compound	space group	case	method	remark	result	measured
BiSb3Te6	Cm	-	HSE06 hybrid DFT	-	computed least direct gap 0.52 eV; computed band gap with spin-orbit coupling 0.12 eV	BiSb3Te6 (alloy, R-3m): band gap = 0.17 eV (FTIR absorption edge)
BaRh2P2	I4/mmm	-	r2SCAN meta-GGA	-	volume 19.8 Å³/atom	-
zircon VErO4	-	-	r2SCAN meta-GGA	-	bulk modulus 149 GPa	bulk modulus = 134 GPa (single crystal, single-crystal XRD in helium)
Al12Fe7	P-1	-	r2SCAN meta-GGA	-	density 4.61 g/cm³; energy above competing phases 26 meV/atom; cohesive energy 4.22 eV/atom; states at Fermi level 0.38 per eV per atom	-
Zn11Y3	Immm	-	r2SCAN meta-GGA	-	density 6.71 g/cm³; energy above competing phases -1 meV/atom; cohesive energy 2.42 eV/atom; states at Fermi level 0.41 per eV per atom	-
Ni5Mn2Ge	Pbam	-	r2SCAN meta-GGA	-	bulk modulus 178 GPa	-
TaZn16Si15O48	P1	-	r2SCAN meta-GGA	-	density 4.49 g/cm³; energy above competing phases 57 meV/atom; cohesive energy 5.41 eV/atom	-
Tm8Pb15GeSb8O48	P1	-	r2SCANh	4f moments left out	magnetic moment 0.00 μB/atom	-
TaHoN2	P63/mmc	(10-10) surface plane, slab: large	RPBE	-	adsorption energy of H by RPBE -0.69 eV; adsorption energy of N by RPBE -1.44 eV; adsorption energy of H less that of N by RPBE 0.748 eV	-
CdHgO2	R-3m	-	HSE06 hybrid DFT	-	magnetic moment 0.00 μB/atom	-
MoNb3	P4/mmm	(110) surface plane	the study of adsorption in HSE06+D4 (starting from r2SCAN's structures)	-	adsorption energy of O by HSE06+D4 -2.489 eV	-
GeO	P212121	(101) surface plane	r2SCAN meta-GGA	-	surface energy 0.39 J/m2	-
PdRhNb6	Pm-3	(210) surface plane	r2SCAN meta-GGA	-	surface energy 2.58 J/m2	-
NbLi8O6	P-1	-	r2SCAN meta-GGA	-	shear modulus 67 GPa; Young's modulus 166 GPa	-
HfVN2	P63/mmc	(10-12) surface	r2SCAN meta-GGA	-	surface energy 1.36 J/m2	-
WSn7Pb8Te16	Cm	-	r2SCAN+rVV10	-	formation energy -0.27 eV/atom	-